formula & space group & system & functional & remark & result & experiment \\
\hline
rhombohedral Ba$_{2}$CuIr & R3m & - & LDA & doubtful & mean Fermi velocity 2.884 10⁵ m/s & - \\
orthorhombic Ga$_{4}$Sr & Fmmm & - & PBEsol & - & volume 20.5 Å³/atom & Ga4Sr (I4/mmm): volume = 21.22 Å³/atom (120 K, diffraction) \\
tetragonal Ni$_{6}$SnTa & P4/mmm & - & r2SCAN+rVV10 & - & volume 12.2 Å³/atom & - \\
rhombohedral Cd$_{4}$HgSSe$_{4}$ & R3m & biaxially strained by +1.6% in the (0001) plane, cell otherwise fixed & PBEsol & without LO-TO splitting & highest zone-center phonon 261 cm-1 & - \\
L12 Pd$_{3}$Pt & - & (001)-plane biaxial strain: -1% & optB86b-vdW & - & computed band gap 0.00 eV & - \\
BiGaO3 & R3c & on the lattice of BiAlO3 & LDA & - & computed smallest direct gap 3.122 eV & - \\
tetragonal Al$_{4}$As$_{3}$P & P$\bar{4}$m2 & (001)-plane biaxial strain: +1% & r²SCAN & - & strain normal to the (001) plane -0.971 % & - \\
CuAg3 & P-6m2 & - & r²SCAN & - & formation energy 0.09 eV/atom & - \\